Formula & Space group & System & Theory & Remark & Result & experiment \\
\hline
tetragonal HfTiN₂ & I4₁/amd & neutral point defect V_Ti, supercell of 32 atoms & PBEsol & - & reflectance (589 nm) 44.55 %; index of refraction at 589 nm 0.832; extinction coefficient at 589 nm 1.626; index of refraction at 193 nm 2.364; extinction coefficient at 193 nm 1.699 & - \\
akimotoite (MgSiO3) & R-3 & Co substituting for Mg, 1 in 8 & PBEsol & - & net spin magnetic moment per cell 3 μB; maximum spin magnetic moment on a single atom 2.486 μB & - \\
BaMoWO6 & P312 & - & SOGGA & - & enthalpy of formation -2.27 eV per atom & - \\
cubic TaMn₂Ga & Fm3̄m & point defect Ti_Ta, 1-in-8 replacement & PBEsol & - & DOS within ~0.4 eV of EF 0.757 states/eV per atom; spin polarisation in the vicinity of the Fermi level -75.74 %; net spin magnetic moment per cell 16.71 μB; maximum spin magnetic moment on a single atom 1.276 μB & - \\
tetragonal PtPd₄InGe & P4/mmm & point defect Co_Pt, 1-in-4 replacement & r²SCAN & doubtful & substitutional energy 0.83 eV & - \\
tetragonal germanium disulfide & I4̄2d & point defect Si_S, 1-in-20 replacement & r²SCAN & - & computed max. energy gap near EF 1.356 eV; computed HOMO-LUMO gap 1.356 eV & undoped GeS2 (phase not stated): band gap 3.4 eV \\
hexagonal CaPt₃Cu₂ & P6/mmm & neutral point defect Caᵢ, supercell of 36 atoms & PBEsol & - & DOS within ~0.4 eV of EF 0.559 states/eV per atom & - \\
Ir3Al4 & R-3m & (0001) surface, 20.2 Å film & r2SCAN+rVV10+SOC & - & vacuum work function 4.62 eV & - \\
tetragonal LaRuCoB₂ & I4̄m2 & (100) surface, 11.3 Å thick film & HSE06 & - & DOS within ~0.2 eV of EF 0.336 states/eV per atom & - \\
trigonal ScPdGe & P31m & point defect As_Ge (next to 6 Pd and 3 Sc), 1-in-9 replacement & PBEsol & - & DOS within ~0.4 eV of EF 0.555 states/eV per atom & - \\
tetragonal Hf₂NbPd₉ & P4/mmm & neutral point defect V_Hf, 24 atoms per supercell, pure elements as reference & r²SCAN & - & defect formation enthalpy ΔHf 2.38 eV & - \\
wolframite-type scandium niobate & - & - & HLE17 & - & computed max. energy gap near EF 3.514 eV; computed HOMO-LUMO gap 3.514 eV & band gap 4.8 eV (monoclinic wolframite-type, powder, UV-vis diffuse reflectance) \\
RbCl3 & P-1 & - & PBEsol & doubtful & electron band mass 0.57 m_0 & - \\
orthorhombic Sc₃PtC & Imma & neutral point defect V_C, supercell of 30 atoms & r²SCAN & - & mean outward relaxation of the nearest neighbours around the defect 0.051 angstrom; largest displacement of a host atom 0.136 angstrom & - \\
rhombohedral Sr₂Ca₂La₄In₇Sn & R3̄m & far configuration & r2SCAN+SOC & doubtful: it includes the strain energy of another functional's geometry & energy change ΔE on forming the pair from isolated defects -0.049 eV & - \\
orthorhombic TaVSi & Pnma & - & PET-OMat-S (machine-learned potential) & - & bulk modulus B0 198 GPa & - \\
monoclinic AgCu₉ & C2/m & (010) surface, 5.4 Å thick film & HSE06 & - & vacuum work function 4.32 eV & - \\
tetragonal Sr₂MgIn₇ & P4̄m2 & - & HSE06 & - & DOS within ~0.4 eV of EF 0.244 states/eV per atom & - \\
orthorhombic RaSrCdSb₂ & Cmc2₁ & - & PBEsol & - & bulk modulus B0 34 GPa & - \\
tetragonal Rb₄SSe & P4/mmm & (101) surface, 9.0 Å thick film & HSE06 & - & mean nearest-neighbour (NN) spacing 3.394 angstrom; extent of the slab's atomic coordinates along the surface normal 6.875 angstrom; shortest interatomic distance d_min 3.362 angstrom & - \\
Rb2Cu2HfTe4 & C222 & Se substituting for Te, 1 in 16 & SG4 & - & computed max. energy gap near EF 1.355 eV; computed HOMO-LUMO gap 1.355 eV & - \\
cubic RhCoZnGa & F4̄3m & - & AM05 & - & DOS within ~0.4 eV of EF 0.639 states/eV per atom & - \\
orthorhombic Ba₅P₄ & Cmce & point defect K_Ba (14-fold site), 1-in-20 replacement & r²SCAN & - & computed max. energy gap near EF 1.162 eV; computed HOMO-LUMO gap 0.000 eV & - \\
orthorhombic Sc₂Se₂Te & Immm & point defect Sb_Te, 1-in-9 replacement & HSE06 & - & substitutional energy 1.81 eV & - \\
hexagonal Zr₅Sn₃Si & P6₃/mcm & point defect Sb_Sn, 1-in-12 replacement & r²SCAN & - & DOS within ~0.4 eV of EF 0.524 states/eV per atom & - \\
monoclinic Mg₄Ag₅AuInHg & P2/m & - & PET-MAD-S 1.6 (machine-learned potential) & - & bulk modulus B0 70 GPa & - \\
tetragonal Ag₅Al & P4/mmm & neutral point defect V_Ag (site 3 of 3), supercell of 24 atoms & optB86b-vdW & - & DOS within ~0.4 eV of EF 0.301 states/eV per atom & - \\
RbIn4I5 & - & (100) film, about 11 Å thick ({310} on the underlying cubic axes) & HSEsol & - & ionisation energy 4.95 eV & - \\
cubic Fe₃Sn & Pm3̄m & (111) surface, 4.3 Å thick film & PBEsol & - & surface formation energy 1.41 J/m^2 & - \\
NbWMoS6 & P3m1 & neutral S interstitial, 36-atom cell & r2SCAN+D3(BJ) & - & largest displacement of a host atom 0.560 angstrom & - \\
Ga3Al2NP4 & - & (010) film, about 8 Å thick (on the ordered crystal's own axes), with Sb for the outermost P & SG4 & - & CBM depth below vacuum 3.78 eV & - \\
monoclinic Pt₃PdTe₈ & C2/m & point defect P_Te (site 1 of 3), 1-in-24 replacement & r²SCAN & - & DOS within ~0.4 eV of EF 0.351 states/eV per atom & - \\